LDA predicts that chalcopyrite AgGaSe2 in I-42d, no. 122 has a volume of 23.8 Å³/atom. As measured, it has a volume of 24.42 Å³/atom (diffraction). LDA gives the Mg-Al compound MgAl3 in Fmmm, no. 69 a volume of 17.1 Å³/atom. MACE-MPA-0+D3(BJ) (machine-learned potential) gives Be2SeTe in I-42d, no. 122 (+0.75% (100) biaxial strain) a volume of 19.7 Å³/atom. r2SCAN+rVV10 gives Hg4C4PN7 in P1, no. 1 a volume of 16.4 Å³/atom. PBEsol gives platinum zinc nitride (Pt6Zn2N) in Fm-3m, no. 225 a volume of 14.2 Å³/atom. mBEEF predicts that the Hf-Ta-Sn compound Hf3Ta3Sn2 in R32, no. 155 has a volume of 19.4 Å³/atom. LDA gives copper silicide (Cu7Si) in Fm-3m, no. 225 (+1% [110] uniaxial strain) a volume of 11.0 Å³/atom. PBEsol gives the W-Au compound W5Au in Cmmm, no. 65 a volume of 15.9 Å³/atom. r2SCAN gives MgHg5Se4Te2 in P31m, no. 157 a volume of 30.9 Å³/atom. HISS predicts that Ag2AlAsS4 in P1 has a volume of 22.0 Å³/atom. r2SCAN predicts that In2Ga5Sb7 in R3m has a volume of 30.6 Å³/atom. PBEsol predicts that the Ti-Zn-Ga compound Ti2ZnGa3 in R-3m, no. 166 has a volume of 14.8 Å³/atom. LDA predicts that Bi4Sb2S3 in P-3m1 (+0.75% biaxial strain in the (0001) plane) has a volume of 27.0 Å³/atom. r2SCAN+D3(BJ) predicts that Pt in R-3m, no. 166 has a volume of 15.1 Å³/atom. In the lab, Pt (Fm-3m) shows a volume of 15.09 Å³/atom (diffraction). PET-OMat-S (machine-learned potential) gives the Cr-Co compound CrCo5 in Cmmm, no. 65 a volume of 10.9 Å³/atom. WC predicts that CsRbAu2Br2F4 in Cm, no. 8 (remark: doubtful: it relaxed to a cell whose proportions differ from the given one's by over 8%) has a volume of 24.7 Å³/atom.